First-principles data

Formula, Space group, System, Theory, Remark, Volume [Å³ per atom], experiment
Ni3AgCu2Sn2, #65, +1.6% biaxial strain parallel to (100), PET-OMat-S (machine-learned potential), -, 14.5, -
MnFe4Pt2Ni3, #6, uniaxial strain ε = +1% along [010], MACE-MPA-0 (machine-learned potential), -, 12.8, -
Pb2BrI3, P3m1, -, SevenNet-l3i5+D3(BJ) (machine-learned potential), -, 40.4, -
Nb2CSi, #59, P = 8 GPa, r2SCAN meta-GGA, -, 13.7, -
GeZnO2, #156, P = 10 GPa, DFT (PBEsol), -, 12.1, -
AgCu2In, #216, -, DFT-LDA, -, 14.6, -
CSi7, #115, -, DFT-LDA, -, 17.1, -
iron platinum, #221, -, DFT (PBEsol), not the ground state, 13.8, FePt (P4/mmm): volume = 13.80 Å³/atom (diffraction)
Hg4SSeTe2, #111, -, DFT-LDA, -, 30.0, -
AlIn3O6, #146, -2% biaxial strain parallel to (10-10), DFT (PBE), -, 11.7, -
AuGaSe2, #156, -, DFT (PBEsol), -, 25.1, -
ZrAlB4, #47, -1% biaxial strain parallel to (001), DFT (PBEsol), -, 9.1, -
MgCd2ZnS4, #47, P = 3 GPa, r2SCAN meta-GGA, -, 18.2, -
Ti8C5, R-3m, +1.5% uniaxial strain along [0001], PET-OMAD-S (machine-learned potential), -, 12.2, -
WMo3Ag2Pt2, #25, -, DFT (PBE), -, 15.9, -
Si2GeSn, #156, -, GFN1-xTB (tight binding), -, 24.9, -
W3MoS8, #187, uniaxial strain ε = +1% along [1-100], PBE+D3(BJ), -, 17.5, -
Fe6Co5Ni, Pmmm, -1.6% uniaxial strain along [010], EAM (force field), -, 11.4, -
RhCu5Al6, Pmmm, -, DFT (PBEsol), -, 12.9, -
CdZnGa4O8, #216, P = 20 GPa, DFT (PBEsol), -, 10.0, -
RhCu3, #65, -1.5% biaxial strain parallel to (001), DFT (PBEsol), -, 11.9, -
Zn2SSe, P3m1, -3.6% biaxial strain in the (0001) plane, Stillinger-Weber (force field), -, 20.5, -
In5Ga3N8, #81, -, DFT (PBE), -, 14.3, -
CaBe2Ge2-type ThNi2P2, -, +0.75% biaxial strain parallel to (100), SevenNet-l3i5 (machine-learned potential), -, 15.3, -
mohite (dicopper tin trisulfide), -, +0.8% biaxial strain parallel to (100), MACE-MPA-0 (machine-learned potential), -, 20.6, "unstrained Cu2SnS3 (Cc): volume = 20.06 Å³/atom (293 K, diffraction)"
WMo2S4Se2, #156, uniaxial strain ε = +1.5% along [1-100], rev-vdW-DF2, -, 18.8, -
PtNiSi, F-43m, at 15 GPa, PET-OMat-S (machine-learned potential), -, 13.7, -
Co3Fe, #12, -2.4% biaxial strain parallel to (001), DFT (PBEsol), -, 10.3, -
Fe3Co10Ni, #156, -, SevenNet-l3i5 (machine-learned potential), -, 10.4, -
Cr2O3, R-3c, -2% biaxial strain in the (10-10) plane, r2SCAN meta-GGA, -, 9.5, unstrained Cr2O3 (R-3c): volume = 9.64 Å³/atom (diffraction)
chalcopyrite CuAlS2, I-42d, +4.5% uniaxial strain along [100], DFT (PBE), -, 19.1, unstrained CuAlS2 (I-42d): volume = 18.57 Å³/atom (diffraction)
GaAlN2, #156, -, DFT-LDA, -, 10.6, -